Computed values

Task: estimate the MACE-MPA-0 (machine-learned potential) result for AgIn [P4/nmm] (remark: doubtful: it relaxed to a cell whose proportions differ from the given one's by over 8%).
Answer: volume 21.7 Å³/atom

Task: estimate the rVV10 result for Ta$_{2}$MoIr [Fm-3m, cubic] (on the lattice of Ta2NbIr) (remark: without LO-TO splitting).
Answer: highest phonon wavenumber at q = 0 (without LO–TO splitting) 215 cm-1

Task: estimate the HISS+SOC result for LaNiAl$_{4}$Ge$_{2}$ [R-3m, rhombohedral] (-1% biaxial strain in the (0001) plane).
Answer: density of states N(E) averaged over approximately E$_{F}$ ± 0.2 eV 0.154 states/eV per atom, E(ε) − E(0) 2.775 meV per atom and mean biaxial stress (tension positive) -2.301 GPa

Task: estimate the TASK result for elpasolite Cs2LiLaCl6 [Fm-3m].
Answer: calculated E$_{g}$ (direct) 5.874 eV

Task: estimate the mTASK result for CsTlO$_{2}$ [R-3m, rhombohedral].
Answer: calculated E$_{g}$ (direct) 2.057 eV

Task: estimate the LDA result for NiO$_{2}$ [P6$_{3}$mc, hexagonal] (+1.5% biaxial strain in the (0001) plane).
Answer: calculated E$_{g}$ (direct) 1.092 eV

Task: estimate the rev-vdW-DF2 result for SbSeI [P6$_{3}$mc, hexagonal].
Answer: B$_{0}$ 22 GPa

Task: estimate the PBEsol result for Ga2AlBN4 [P-42m] (+0.75% biaxial strain in the (001) plane).
Answer: calculated E$_{g}$ (direct) 2.867 eV

Q: What does HSE06 give for CaBi$_{2}$O$_{6}$ [P-31m, trigonal]?
A: The calculated E$_{g}$ (direct) is 2.748 eV.

Q: What does LDA give for CeSeH [P6$_{3}$/mmc, hexagonal]?
A: The density of states N(E) averaged over approximately E$_{F}$ ± 0.2 eV is 2.318 states/eV per atom, the spin polarisation of the electronic states near the Fermi level is 85.87 % and the largest local magnetic moment (spin contribution) is 0.856 Bohr magnetons.

Q: What does mTASK give for Zr$_{2}$TiFe$_{3}$ [R-3m, rhombohedral] (remark: doubtful)?
A: The density of states N(E) averaged over approximately E$_{F}$ ± 0.2 eV is 0.564 states/eV per atom, the spin polarisation of the electronic states near the Fermi level is 9.36 % and the largest local magnetic moment (spin contribution) is 2.690 Bohr magnetons.

Task: estimate the HSE06 result for PbO [Pmn2$_{1}$, orthorhombic].
Answer: calculated E$_{g}$ (direct) 2.762 eV
Experimentally, PbO (P4/nmm) has a smallest direct gap of 2.84 eV (300 K, optical absorption).

Q: What does HSE06 give for BaCaZn$_{2}$Pb$_{2}$ [P-3m1, trigonal]?
A: The C33 is 36.70 GPa, the C44 is 28.89 GPa, the ν$_{VRH}$ is 0.206, the longitudinal wave velocity of the polycrystalline aggregate is 3.176 km s⁻¹, the aggregate shear-wave velocity V$_{S}$ is 1.932 km s⁻¹ and the θ$_{D}$^el is 207.0 K.

Task: estimate the LDA result for CuAgZnSnS$_{4}$ [I-4, tetragonal].
Answer: highest phonon frequency at q = 0 for the cell used in the calculation 334.6 cm-1

Q: What does SevenNet-l3i5 (machine-learned potential) give for Zr$_{4}$FePd [P4/mmm, tetragonal]?
A: The C44 is 21.34 GPa, the ν$_{VRH}$ is 0.413, the longitudinal wave velocity of the polycrystalline aggregate is 4.566 km s⁻¹, the aggregate shear-wave velocity V$_{S}$ is 1.756 km s⁻¹ and the θ$_{D}$^el is 220.8 K.

Task: estimate the HSE06 result for La2RuCuC [P4/mmm].
Answer: density of states N(E) averaged over approximately E$_{F}$ ± 0.2 eV 0.403 states/eV per atom

Task: estimate the HSE06 result for WVN [P2/m].
Answer: density of states N(E) averaged over approximately E$_{F}$ ± 0.2 eV 0.325 states/eV per atom

Task: estimate the mBEEF result for NaLi$_{2}$AgI$_{4}$ [I-42m, tetragonal].
Answer: ΔE$_{f}$ -1.22 eV/atom

Q: What does HSE06 give for Cs4BaSr3Bi4 [I-42m] (+1.6% biaxial strain in the (001) plane, other dimensions held)?
A: The softest optical mode frequency at q = 0 (negative if unstable) is 21.49 cm-1.

Q: What does PBEsol+D3(BJ) give for Mg5SSe4 [Immm] (at 4 GPa)?
A: The calculated electronic band gap is 1.96 eV.

Q: What does MACE-MPA-0 (machine-learned potential) give for K$_{2}$Na$_{2}$MgZn$_{3}$P$_{4}$ [Fmm2, orthorhombic] (+3% uniaxial strain along [100], other dimensions held)?
A: The E(ε) − E(0) is 4.537 meV per atom and the σ$_{uniaxial}$ (tensile > 0) is 2.106 GPa.

Q: What does r2SCAN give for Pd$_{7}$Li [Fm-3m, cubic]?
A: The density of states N(E) averaged over approximately E$_{F}$ ± 0.2 eV is 1.342 states/eV per atom.

Task: estimate the HSE06+D3(BJ) result for Al$_{2}$Se$_{2}$S [Cm, monoclinic].
Answer: arithmetic mean of the Voigt and Reuss shear moduli 28.47 GPa, VRH Young's modulus 71.46 GPa, highest phonon frequency at q = 0 for the cell used in the calculation 520.1 cm-1, mixing energy relative to Al$_{2}$Se$_{3}$ and Al$_{2}$S$_{3}$ in the P3m1 structure 5.452 meV per atom and ν$_{VRH}$ 0.255

Task: estimate the TPSS result for Ca2RuZn3 [R-3m].
Answer: ΔE$_{f}$ -0.20 eV/atom

Q: What does PBEsol give for InGaAlN$_{3}$ [P3m1, trigonal] (remark: doubtful)?
A: The total (electronic + ionic) dielectric constant is 11.5.

Task: estimate the vdW-DF result for Ag$_{2}$HgGeTe$_{4}$ [I-42m, tetragonal].
Answer: ΔE$_{f}$ -0.07 eV/atom

Task: estimate the r2SCAN+SOC result for TaNbWRu [P4mm, tetragonal].
Answer: ΔE$_{f}$ -0.27 eV/atom

Q: What does rev-vdW-DF2 give for MnCoS$_{2}$ [P-4m2, tetragonal]?
A: The ΔE$_{f}$ is -0.65 eV/atom.

Q: What does r2SCAN+D3(BJ)-ATM give for rock-salt SrO (+1.6% biaxial strain in the (001) plane, other dimensions held)?
A: The total (electronic + ionic) dielectric constant is 18.8.
Measurements on unstrained SrO (rocksalt, Fm-3m) find a static permittivity of 13.1.

Q: What does PBEsol give for In$_{2}$Al$_{3}$As$_{2}$Sb$_{3}$ [R3m, rhombohedral] (-4.5% biaxial strain in the (0001) plane) (remark: without LO-TO splitting)?
A: The highest phonon wavenumber at q = 0 (without LO–TO splitting) is 371 cm-1.

Q: What does r2SCAN give for MgHf$_{3}$As$_{4}$ [Pm-3m, cubic] (remark: without LO-TO splitting)?
A: The highest phonon wavenumber at q = 0 (without LO–TO splitting) is 252 cm-1.

Task: estimate the HSE06 result for Ba$_{4}$PBiO [I4mm, tetragonal].
Answer: a-axis length 5.166 Å, length of lattice vector c 18.35 Å, volumetric mass density 5.461 g cm⁻³, average nearest-neighbor distance 2.895 Å, min. Ba–1NN distance 2.520 Å and longest Ba–X distance (X = first-shell neighbor) 3.209 Å